Computed values

Crystal	Symmetry	lab value	Method	Remark	Volume [Å³/atom]
ZrAuGa	P-6m2	-	PET-MAD-S 1.6 (machine-learned potential)	-	18.6
Cd$_{2}$OSe	Pnma	-	DFT-PBEsol	-	19.9
AgScY$_{2}$	P4/mmm	-	SevenNet-0 (machine-learned potential)	-	27.2
CrRh2Pt3	Cm	-	PET-OMat-S (machine-learned potential)	-	14.5
Zr2Pd2InBi	I-42d	-	DFT-HSE06	-	21.9
InS	R$\bar{3}$m	InS (Pnnm): volume = 23.29 Å³/atom (diffraction)	rVV10	-	27.5
Hf2ZrTi3Sn3	Amm2	-	MACE-MPA-0 (machine-learned potential)	-	20.5
Co$_{6}$IrPtSi$_{4}$	Pm	-	DFT-PBEsol	-	11.3
Rb4CuAu3O8	Cm	-	DFT-PBEsol	doubtful: it relaxed to a cell whose proportions differ from the given one's by over 8%	21.0
Pd4CuAl3	P4/mmm	-	PET-OMAD-S (machine-learned potential)	-	13.7
Bi$_{2}$SeTe$_{2}$	P2$_{1}$/m	-	DFT-HSE06	-	33.7
AgCu$_{5}$Ti$_{4}$	Cmmm	-	EAM (force field)	doubtful: it relaxed to a cell whose proportions differ from the given one's by over 8%	14.9
Pd3Ge4	C2/m	-	DFT-PBEsol	-	17.1
CuTi$_{2}$	Fmmm	-	PET-MAD-S 1.6 (machine-learned potential)	-	15.2
tetragonal GeP	I4mm	GeP (C2/m): volume = 20.75 Å³/atom (90 K, diffraction)	PET-MAD-S 1.6 (machine-learned potential)	-	17.9
K$_{3}$NbO$_{2}$S$_{2}$	Fmm2	-	DFT-PBEsol	-	26.5
ordered CdS$_{0.6}$Se$_{0.4}$	Cm	-	Stillinger-Weber (force field)	-	25.9
MoN$_{4}$TaW$_{2}$	P$\bar{6}$m2	-	DFT-r2SCAN	-	10.2
Co$_{3}$RhY$_{2}$	R$\bar{3}$m	-	DFT-PBEsol	not the ground state	15.2
Mg2Hg2SeS3	Pm	-	DFT-PBEsol	-	24.8
AcBiLi$_{2}$RbSb	C2/m	-	DFT-r2SCAN	-	33.0
tetragonal CdCu$_{2}$GeSe$_{4}$	-	-	DFT-PBEsol	-	22.7
CoRuSc$_{2}$	P4/mmm	-	DFT-PBEsol	-	15.2
ordered Hf$_{0.5}$Zr$_{0.5}$S$_{2}$	C2/c	-	HSE06+D3	-	23.0
Al$_{2}$I$_{6}$Sn	R3	-	PET-OMAD-S+D3(BJ) (machine-learned potential)	-	35.8
BaCaAu2Sb2	C2/m	-	DFT-PBEsol	-	27.0
CuK$_{2}$NbSe$_{4}$	Fddd	-	r²SCAN+rVV10	-	28.4
Ba2Sn2S5O	I4/mmm	-	DFT-PBEsol	-	23.1
Co3SiGe3	Cm	-	SevenNet-0 (machine-learned potential)	-	13.8
TiPtCoCu	P21/m	-	DFT-HSE06	-	13.1
BaFe$_{2}$O$_{9}$PbSr$_{2}$	P$\bar{3}$m1	-	DFT-r2SCAN	-	12.8
frankdicksonite (BaF$_{2}$)	-	volume = 19.86 Å³/atom (diffraction)	DFT-r2SCAN	-	19.8